First-principles data

crystal & space group & theory & result & measured \\
\hline
Ca$_2$Mn$_3$O$_8$ & C2/m, monoclinic & DFT-r2SCAN & lattice constant a 11.05 Å; cell length b 5.833 Å; c-axis lattice parameter 4.941 Å; density ρ 4.128 g/cm3; mean nearest-neighbor separation 1.942 Å; conventional-cell β 109.6 degrees & a = 11.023, b = 5.846, c = 4.943 Å (300 K, neutron powder diffraction, on the paper's own axes) \\
Ge$_2$SiC & P3m1, trigonal & DFT-r2SCAN & lattice constant a 3.558 Å; c-axis lattice parameter 6.021 Å; density ρ 4.662 g/cm3; mean nearest-neighbor separation 2.112 Å; minimum atomic pair distance r$_{min}$ 2.012 Å & - \\